Crystal  Space group  measured  Functional  V/N [Å^3/atom]
hexagonal MoTa4TiAs6  No. 187  -  r2SCAN  17.2
tetragonal AlCdCuAgSe4  No. 82  -  r2SCAN+rVV10  24.1
Ir4Sb9As3  R3  -  r2SCAN  23.8
Si6AsH3  Cmc21  -  HSEsol  16.8
rhombohedral Al3InAs4  No. 160  -  r2SCAN+rVV10  24.0
Ti3Pt2AuO  Fd-3m  -  PBEsol  14.2
Li2CrO3  C2/c  -  r2SCAN+U  8.2
KCuTe4  P212121  -  r2SCAN  33.1
cubic TmHO  No. 216  -  r2SCAN  11.5
rhombohedral Ga2In6Sr3BaGe15  No. 146  -  r2SCAN  25.8
tetragonal Co2ZnS3  No. 119  -  r2SCAN+rVV10  18.3
ilmenite-type NbNaO3  -  volume = 12.83 Å³/atom (diffraction)  r2SCAN  12.8
Ge3Te2Cl6  P-3  -  r2SCAN+rVV10  31.6
trigonal ScCuTe2  No. 156  -  HSE06  26.2
orthorhombic Al2SiO5  No. 36  Al2SiO5 (P-1): volume = 9.19 Å³/atom (diffraction)  r2SCAN  13.0
triclinic NO2W2F13  No. 2  -  r2SCAN+rVV10  13.0